{"compound": "stannite Cu2CoSnS4", "method": "rev-vdW-DF2", "a-axis lattice constant [Å]": 5.389, "lattice parameter c [Å]": 10.641, "measured": "a = 5.396 Å (tetragonal)"}
{"compound": "MgBr2", "space_group": "P-3m1", "method": "r²SCAN-L", "a-axis lattice constant [Å]": 3.829, "lattice parameter c [Å]": 6.461, "measured": "a = 3.83, c = 6.27 Å (CdI2 type (C6))"}
{"compound": "half-Heusler TiNiSb", "method": "PBEsol", "a-axis lattice constant [Å]": 5.873, "measured": "a = 5.878 Å (diffraction)"}
{"compound": "monoclinic AsSeI", "space_group": "P2_1/c, No. 14", "method": "r²SCAN0", "a-axis lattice constant [Å]": 9.231, "unit-cell parameter b [Å]": 4.459, "lattice parameter c [Å]": 13.086, "β angle [degrees]": 131.40}